r2SCAN meta-GGA gives Y₃PdZn₃ [No. 44] a mean atomic volume of 22.1 Å³ per atom.

r2SCAN meta-GGA predicts that K₂RhAgH₆ [No. 164] has a mean atomic volume of 15.0 Å³ per atom.

r2SCAN meta-GGA gives Pr₂Pt₂In [No. 127] a mean atomic volume of 24.2 Å³ per atom.

r2SCAN+rVV10 predicts that NaAm5Se8 [I-4] has a mean atomic volume of 24.2 Å³ per atom.

r2SCAN+rVV10 predicts that Ga₂TeSe₂ [No. 9] has a mean atomic volume of 27.0 Å³ per atom. In experiments on Ga2TeSe2 (I41md), the volume is 28.26 Å³/atom (diffraction).

r2SCAN+rVV10 predicts that BaSrAs [F-43m] has a mean atomic volume of 36.8 Å³ per atom.

r2SCAN+rVV10 gives C₁₃H₁₅NO [No. 2] a mean atomic volume of 8.2 Å³ per atom.

r2SCAN meta-GGA predicts that Mg₄NiAu₃ [No. 123] has a mean atomic volume of 16.6 Å³ per atom.